Simulation summary

PBE0 predicts that C₃H₂₀N₄S₁₀ (space group Fmm2, orthorhombic) (pressurized to 0.5 GPa) has a calculated band gap of 3.20 eV.

DFT-HSE06 predicts that BaCaTi2O6 (space group Pmm2) (-2.4% biaxial strain in the (100) plane) has a calculated band gap of 3.52 eV.

DFT-r2SCAN predicts that Pb₄MnNi₃La₂ (space group P-4m2, tetragonal) (remark: not the ground state) has a calculated band gap of 0.00 eV.

DFT-PBEsol gives Na₂SiMoN₄ (space group I-4, tetragonal) ((001) plane strained biaxially by +4.5%) a calculated band gap of 2.31 eV.

DD-r2SCANH gives Cd3Se2S (space group Pm) a calculated band gap of 1.81 eV.

DFT-PBEsol predicts that double perovskite WNiSr₂O₆ (space group I4/m, tetragonal) (+1% uniaxial deformation along [001]) has a calculated band gap of 0.74 eV. Experimentally, unstrained WNiSr2O6 (I4/m) has a band gap of 3.17 eV (powder, diffuse reflectance).

TM gives BiCa₂I (space group P4/mmm, tetragonal) a calculated band gap of 0.00 eV.

GW (G0W0@PBEsol) predicts that Rb2Si2Se5 (space group C2/c) (-3.6% biaxial strain in the (001) plane, other dimensions held) has a calculated band gap of 3.83 eV.

DFT-HSE06 gives cubic Mn₃B₇O₁₃Br (120-degree spin ordering) a calculated band gap of 4.79 eV.

DFT-r2SCAN gives ordered Cs₁.₅Rb₀.₅IrClBr₅ (space group Pmm2, orthorhombic) (pressurized to 2 GPa) a calculated band gap of 0.00 eV.

DFT-HSE06 gives Bi₂Ge₃O₉ (space group P6₃/m, hexagonal) a calculated band gap of 4.49 eV.

HSE06@PBE predicts that YTaO4 (space group P-4m2) (at 5 GPa) has a calculated band gap of 4.37 eV. In the lab, YTaO4 (P2/c) shows an optical gap of 5.1 eV (at an unstated temperature, from absorption and luminescence, on a powder).

HSE03 predicts that FeRh₅ (space group P4/mmm, tetragonal) has a calculated band gap of 0.00 eV.

HSE06+D3 predicts that C₄H₁₁NO₂Se (space group Pmn2₁, orthorhombic) (fixed C₄H₁₁NO₂S cell) has a calculated band gap of 5.81 eV.

GW (G0W0@PBEsol) predicts that ordered W₀.₅Mo₀.₅N (space group P-6m2, hexagonal) has a calculated band gap of 0.00 eV.

PBEsol0 gives SnHgAg₂STe₃ (space group Cm, monoclinic) (remark: doubtful) a calculated band gap of 0.87 eV.